r2SCAN meta-GGA predicts that AgPtTeO6 [C2/c, No. 15] has a bulk modulus B of 110 GPa.

HSE06 hybrid DFT gives CdZr(AsO4)2 [I-4m2, No. 119] a calculated bandgap of 5.21 eV.

r2SCAN meta-GGA gives Mg2SiO4 [Cmc21] a formation energy from the elements of -2.87 eV per atom. In experiments on Mg2SiO4 (Pnma), the formation enthalpy is -2177 kJ/mol (298 K, Kubaschewski's thermochemical tables).

r2SCAN meta-GGA gives the Sc3Rh2Hg3(10-10) surface [P-62m, No. 189] a surface energy per unit area of 1.28 J/m^2.

r2SCAN+rVV10 predicts that Hf2In [I4/mcm] has a formation energy from the elements of -0.12 eV per atom.

the study of doping limits (r2SCAN, against HSE06's band edges) gives CdGaPS [R3m, No. 160] a depth of the n-type pinning level below the bottom of the conduction band of -0.088 eV and a lowest Fermi level attainable by p-type doping, referenced to the VBM of 0.45 eV.

r2SCAN meta-GGA gives Bi3VO7 [P-1, No. 2] a net magnetization of 0.00 μB per atom.

HSE06 hybrid DFT predicts that Na2In2SiS6 [Cc, No. 9] has a calculated direct gap Eg^dir of 3.48 eV and a calculated E_gap with SO coupling of 3.47 eV. In experiments on it, the band gap is 3.27 eV (monoclinic).

r2SCAN+rVV10 gives Sr2CaTeO6 [P21/c] a net magnetization of 0.00 μB per atom.

the study of a defect (r2SCAN, against HSE06's band edges) gives Cu on Zn's site in ZnMo2O7 [P21] a mid-gap defect formation energy in the most favourable chemical-potential limit of -0.02 eV.

r2SCAN meta-GGA gives Th2Al [I4/mcm, No. 140] a formation energy from the elements of -0.26 eV per atom.

optB86b-vdW gives BiInSe3 [R3m] a mean atomic volume of 27.2 Å³/atom.

r2SCAN meta-GGA predicts that LiIrO3 [Pmma, No. 51] has a highest magnetic moment on any atom of 0.50 Bohr magnetons, a magnetic polarization J of 0.00 T, an absolute spin polarisation at the Fermi level of 0.00 % and a lowest energy among non-FM spin configurations, referenced to FM of -11.8 meV per magnetic atom.

r2SCANh predicts that Ag8Zn15Al8SnO32 [I-4, No. 82] has a net magnetization of 0.00 μB per atom.

G0W0 with spin-orbit coupling gives SrAu2SnS4 [C2221] a calculated bandgap of 1.62 eV.

r2SCAN meta-GGA predicts that Ca3Ir [Pnma, No. 62] has a net magnetization of 0.00 μB per atom.

r2SCAN meta-GGA gives ScMnPt2 [P4/mmm] a mass per unit volume of 12.77 g/cm^3, a formation energy ΔEcp relative to the most competing phases of -8 meV atom⁻¹, an atomization energy per atom of 5.70 eV per atom and a N(EF) of 0.30 per eV per atom.

r2SCAN meta-GGA predicts that a Fe_i center in Zr5CN4 [R-3m, No. 166] has a single-atom iron binding energy in the host of -5.98 eV, a ΔV on adding one Fe atom of 14.8 Å³ and a change in total magnetic moment of the cell on adding one Fe atom of 1.8 Bohr magnetons.

r2SCAN meta-GGA predicts that a V_Ni× center in FeNiSi [Pnma, No. 62] (Ni-rich chemical potentials) has an energy of formation of 1.65 eV.

G0W0@r2SCAN predicts that alpha-AgGaO2 [R-3m] (start: r²SCAN) has a lowest direct r2SCAN+G0W0 bandgap of 3.66 eV and a ΔEg (direct minus fundamental, G0W0 from r²SCAN) of 1.51 eV. Measurements on AgGaO2 (Pna21) find a band gap of 2.19 eV (powder).

r2SCAN meta-GGA gives the Zn8AlSi7Sb16(1 1 4) surface [I-4, No. 82] a surface energy per unit area of 0.64 J/m^2.

r2SCAN+rVV10 gives the NbWS4(0 1 0) surface [Pmmn, No. 59] an electron work function of 6.12 eV.

DFT (PBEsol) predicts that TiNi3Al2 [P-3m1, No. 164] has a mass per unit volume of 6.32 g/cm^3, a formation energy ΔEcp relative to the most competing phases of 11 meV atom⁻¹ and a N(EF) of 0.59 per eV per atom.

r2SCAN meta-GGA gives NiGe [P4/nmm] a mass per unit volume of 8.41 g/cm^3, a formation energy ΔEcp relative to the most competing phases of 122 meV atom⁻¹, an atomization energy per atom of 4.41 eV per atom and a N(EF) of 0.29 per eV per atom.